[PET-OMAD-S (machine-learned potential)] orthorhombic Mg3In2Ge3 [Immm]: lowest optical phonon at the zone centre (negative if imaginary) = 13.66 cm⁻¹
[HSE06] Ni7Sn [P-6m2]: calculated band gap = 0.00 eV
[M08-SO] monoclinic HfSn2PtSe8 [P2/m]: calculated smallest direct gap = 2.823 eV
[GGA-PBEsol] tetragonal Mg2TiNbIr2Zn2 [P-4m2]: bulk modulus = 157 GPa
[GGA-PBEsol] trigonal V2C [P-3m1] (remark: doubtful): mean Fermi velocity = 1.992 10⁵ m/s
[r²SCAN] monoclinic BaSrMgGa2Sb4 [Cm]: mean distance from the Sb site to its first shell of neighbours = 2.816 Å
[r²SCAN] EuHg [Pm-3m]: bulk modulus = 40 GPa
[SCAN+rVV10] C16H4Cl4N4 [P-1]: calculated band gap = 1.78 eV
[GGA-PBEsol] rhombohedral SrB2S4 [R-3], (0001) plane strained biaxially by +1%: volume = 21.9 Å³/atom; vs lab value: unstrained SrB2S4 (R-3): volume = 21.93 Å³/atom (diffraction)
[WC] rhombohedral MoPd4 [R-3m]: volume = 14.7 Å³/atom
[HSE06] tetragonal Fe2Co5Ni [I4/mmm]: density of states within about 0.2 eV of the Fermi level = 0.307 states/eV per atom, spin polarisation near the Fermi level = -30.71 %, largest spin moment on one atom = 3.318 μB
[HSE06] hexagonal ordered Hf0.5Ti0.5As0.5P0.5 [P6_3mc]: elastic constant C33 = 258.7 GPa, elastic constant C44 = 138.3 GPa, Poisson's ratio (Hill average) = 0.241, longitudinal speed of sound in a polycrystal = 5.760 km/s, transverse speed of sound in a polycrystal = 3.366 km/s, elastic Debye temperature = 429.8 K
[SevenNet-0 (machine-learned potential)] tetragonal Ni7Ir [P4/mmm]: volume = 11.4 Å³/atom
[mBEEF] tetragonal FeSbO4 [I4_1md], spin-unpolarized: density of states within about 0.4 eV of the Fermi level = 0.541 states/eV per atom
[GGA-PBEsol] trigonal Hg2ZnSb2 [P3m1]: volume = 25.1 Å³/atom
[GLLB-SC] rhombohedral B2PAs [R3m], (10-10) plane strained biaxially by +2.4%: mean electron effective mass = 0.30 m_e